Calculated properties

orthorhombic Cr2NbSi6 in C222, +2% (001) biaxial strain; PBE; lattice constant a 4.701 Å; b-axis length 8.041 Å; c 6.369 Å; crystal density 5.040 g/cm3; avg. NN distance rNN 2.482 Å; shortest Cr nearest-neighbour distance 2.451 Å
Sn2Si2CGe3 in R3m, at 3 GPa; r2SCAN; lattice constant a 3.889 Å; c 38.86 Å; crystal density 5.123 g/cm3; avg. NN distance rNN 2.345 Å; shortest Sn nearest-neighbour distance 2.186 Å; longest Sn–X distance (X = first-shell neighbor) 2.557 Å
Ti2Te2P, nanosheet; r2SCAN; lattice constant a 3.649 Å; avg. NN distance rNN 2.605 Å; distance between the outermost atomic planes 6.276 Å
Ga3Se2S, nanosheet; PBE; lattice constant a 3.761 Å; b-axis length 19.52 Å; avg. NN distance rNN 2.434 Å; distance between the outermost atomic planes 4.933 Å; shortest Se nearest-neighbour distance 2.489 Å; longest Se–X distance (X = first-shell neighbor) 2.502 Å
hexagonal NiBNP in P-6m2, -1.2% (0001) biaxial strain; rev-vdW-DF2; lattice constant a 3.110 Å; c 6.452 Å; crystal density 3.516 g/cm3; avg. NN distance rNN 1.796 Å; shortest P nearest-neighbour distance 1.796 Å; longest P–X distance (X = first-shell neighbor) 1.796 Å
hexagonal WS2 in P6_3/mmc, +1% (0001) biaxial strain; PBE+D3(BJ); lattice constant a 3.186 Å; c 12.10 Å; crystal density 7.742 g/cm3; avg. NN distance rNN 2.414 Å; shortest S nearest-neighbour distance 2.414 Å; longest S–X distance (X = first-shell neighbor) 2.414 Å; vs measured: unstrained WS2 (2H, P63/mmc): a = 3.154 Å; unstrained WS2 (C7, P63/mmc): density 7.5 g/cm³
hexagonal In3Pd2Co6Li2 in P6_3/mmc; PBE; lattice constant a 4.836 Å; c 19.20 Å
wurtzite GaAs in P63mc, +3.6% uniaxial strain along [11-20]; PBE; lattice constant a 4.070 Å; c 6.671 Å; crystal density 4.908 g/cm3; avg. NN distance rNN 2.496 Å; shortest Ga nearest-neighbour distance 2.496 Å; longest Ga–X distance (X = first-shell neighbor) 2.528 Å; vs measured: unstrained GaAs (F-43m): density 5.3165 g/cm³ (300 K); unstrained GaAs (P63mc): a = 3.989, c = 6.564 Å (powder)
FeNiSn2 in P6/mmm, at 6 GPa; PBEsol; lattice constant a 5.147 Å; c 8.487 Å; crystal density 9.004 g/cm3; avg. NN distance rNN 2.573 Å; shortest Sn nearest-neighbour distance 2.573 Å; longest Sn–X distance (X = first-shell neighbor) 2.608 Å
trigonal Ni7CoSi4 in P-3m1, P = 20 GPa; PBE; lattice constant a 3.811 Å; c 9.644 Å; crystal density 7.968 g/cm3; avg. NN distance rNN 2.272 Å; shortest Co nearest-neighbour distance 2.414 Å; longest Co–X distance (X = first-shell neighbor) 2.542 Å
trigonal Al4YBN6 in P3m1; PBE; lattice constant a 3.147 Å; c 15.40 Å; crystal density 3.668 g/cm3; avg. NN distance rNN 1.853 Å
hexagonal NiRu5 in P-6m2; PBE; lattice constant a 2.705 Å; c 12.67 Å; crystal density 11.66 g/cm3; avg. NN distance rNN 2.612 Å
tetragonal BiCuCs2Br6 in P4/mmm; PBEsol; lattice constant a 5.598 Å; c 10.73 Å; crystal density 5.026 g/cm3; avg. NN distance rNN 2.875 Å
trigonal ordered Ga0.5Al0.5N in P3m1, +1.5% (0001) biaxial strain; PBE; lattice constant a 3.219 Å; c 5.107 Å; crystal density 4.519 g/cm3; avg. NN distance rNN 1.933 Å; shortest Ga nearest-neighbour distance 1.969 Å; longest Ga–X distance (X = first-shell neighbor) 1.988 Å
monoclinic CoFeMg8O10 in Cm; PBE+U; lattice constant a 5.759 Å; b-axis length 3.310 Å; c 25.77 Å; lattice parameter β (conventional cell) 90.40 deg
orthorhombic AsP in Cmc2_1; rev-vdW-DF2; lattice constant a 3.558 Å; b-axis length 10.77 Å; c 4.376 Å; crystal density 4.194 g/cm3; avg. NN distance rNN 2.394 Å
tetragonal ReMoS6 in P4/m; PBEsol; lattice constant a 5.953 Å; c 4.565 Å; crystal density 4.871 g/cm3; avg. NN distance rNN 2.198 Å; shortest Mo nearest-neighbour distance 2.283 Å; longest Mo–X distance (X = first-shell neighbor) 2.351 Å
hexagonal close-packed Ni, ↑↓↑↓ spin stacking of (0001) planes; PBEsol; lattice constant a 2.438 Å; c 4.026 Å; crystal density 9.408 g/cm3; avg. NN distance rNN 2.438 Å; vs measured: Ni (hcp, P63/mmc): a = 2.495, c = 4.048 Å (298 K); Ni (α): density 8.9 g/cm³ (293 K)
orthorhombic NbTaO5 in Cmmm; PBE; lattice constant a 7.467 Å; b-axis length 9.636 Å; c 7.467 Å; crystal density 4.375 g/cm3; avg. NN distance rNN 1.918 Å
L10 FePt in P4/mmm, at 10 GPa; PBEsol; lattice constant a 2.650 Å; c 3.667 Å; crystal density 16.18 g/cm3; avg. NN distance rNN 2.622 Å; mean Pt-site bond distance (CN = 12) 2.631 Å; vs measured: FePt (P4/mmm) at ambient pressure: a = 2.722, c = 3.7 Å (diffraction); FePt (tetraferroplatinum, tetragonal, P4/mmm) at ambient pressure: density 15.16 g/cm³
trigonal Pd3P2S8 in P-3m1, [1-100] axis strained uniaxially by +1.5%; PBE+D3(BJ); lattice constant a 6.861 Å; c 7.225 Å; crystal density 3.629 g/cm3; avg. NN distance rNN 2.112 Å; shortest P nearest-neighbour distance 1.915 Å; longest P–X distance (X = first-shell neighbor) 2.125 Å; vs measured: unstrained Pd3P2S8 (P-3m1): a = 6.836, c = 7.239 Å (diffraction)
CoMnO3 in R-3, +1.6% biaxial strain in the (0001) plane; PBEsol (remark: not the ground state); lattice constant a 4.928 Å; c 13.49 Å; crystal density 5.683 g/cm3; avg. NN distance rNN 1.918 Å; shortest Mn nearest-neighbour distance 1.903 Å; longest Mn–X distance (X = first-shell neighbor) 1.936 Å; vs measured: unstrained CoMnO3 (ilmenite, R-3): a = 4.933, c = 13.71 Å (298 K)
tetragonal TiCu2Cs2Se4 in P4_2/mcm, -1% (001) biaxial strain; PBEsol; lattice constant a 5.726 Å; c 14.34 Å; crystal density 5.345 g/cm3; avg. NN distance rNN 2.679 Å; shortest Cs nearest-neighbour distance 3.626 Å; longest Cs–X distance (X = first-shell neighbor) 4.153 Å; vs measured: unstrained TiCu2Cs2Se4 (P42/mcm): a = 5.852 Å (153 K, X-ray diffraction)
trigonal Nb3Hf3C4 in P3m1, P = 4 GPa; r2SCAN; lattice constant a 3.191 Å; c 15.70 Å; crystal density 10.34 g/cm3; avg. NN distance rNN 2.197 Å; shortest Nb nearest-neighbour distance 2.159 Å; longest Nb–X distance (X = first-shell neighbor) 2.163 Å
tetragonal ordered InTe0.6S0.4 in I4/mmm; PBEsol; lattice constant a 4.230 Å; c 29.68 Å; crystal density 6.383 g/cm3; avg. NN distance rNN 2.844 Å
monoclinic InSc5N6 in C2/m, +1% (100) biaxial strain; PBEsol; lattice constant a 10.50 Å; b-axis length 3.219 Å; c 9.093 Å; crystal density 5.080 g/cm3; avg. NN distance rNN 2.223 Å; shortest Sc nearest-neighbour distance 2.199 Å
pre-perovskite TiPbO3 in I4/m, +3% (001) biaxial strain; PBEsol; lattice constant a 12.76 Å; c 3.718 Å; crystal density 6.651 g/cm3; avg. NN distance rNN 1.918 Å; shortest Ti nearest-neighbour distance 1.774 Å; longest Ti–X distance (X = first-shell neighbor) 1.932 Å; vs measured: unstrained TiPbO3 (I4/m): a = 12.385, c = 3.82 Å (293 K, synchrotron powder diffraction); unstrained TiPbO3 (P4mm): density 7.9 g/cm³ (single crystal)
cubic CdY2Se4 in Fd-3m, P = 1.5 GPa; LDA; lattice constant a 11.39 Å; crystal density 5.442 g/cm3; avg. NN distance rNN 2.637 Å; shortest Y nearest-neighbour distance 2.786 Å; longest Y–X distance (X = first-shell neighbor) 2.786 Å; relative volume variation -2.184 %; vs measured: CdY2Se4 (Fd-3m) at ambient pressure: a = 11.66 Å (experimental value from ICSD)
cubic Ni3CoSi8 in Pm-3m; PBE; lattice constant a 5.407 Å; crystal density 4.828 g/cm3; avg. NN distance rNN 2.329 Å; shortest Si nearest-neighbour distance 2.323 Å; longest Si–X distance (X = first-shell neighbor) 2.348 Å
Sn3SiGe4 in P-43m; PBEsol; lattice constant a 5.970 Å; crystal density 5.267 g/cm3; avg. NN distance rNN 2.519 Å
orthorhombic FeRuBi2O6 in Pmm2; PBE (remark: doubtful); lattice constant a 3.807 Å; b-axis length 7.653 Å; c 4.792 Å; crystal density 7.980 g/cm3; avg. NN distance rNN 2.000 Å
rhombohedral ordered Sn0.2Ge0.4Si0.4 in R3m, -1.2% (0001) biaxial strain; PBE; lattice constant a 4.024 Å; c 51.47 Å; crystal density 4.419 g/cm3; avg. NN distance rNN 2.471 Å; shortest Sn nearest-neighbour distance 2.602 Å; longest Sn–X distance (X = first-shell neighbor) 2.744 Å